Computed values

Formula  Symmetry  Method  Average volume per atom [Å3/atom]  experimental value
orthorhombic Sb2S3 (antimony(III) sulfide)  Pnma  SevenNet-0+D3(BJ) (machine-learned potential)  22.7  volume = 24.36 Å³/atom (diffraction)
L10 CoNi  -  SevenNet-0 (machine-learned potential)  10.8  -
HfC  P63mc  PBEsol  14.3  -
monoclinic W2MoSi6  C2/m  PBE  13.7  -
tetragonal ordered AlP0.5As0.5  P-4m2  LDA  21.1  -
monoclinic InGaAl4N6  Cm  PBEsol  11.4  -
monoclinic Mg8S6TeSe  Pm  PBE+D3  24.5  -
monoclinic Sn2In2Se5  Cm  PET-OMat-S (machine-learned potential)  28.2  -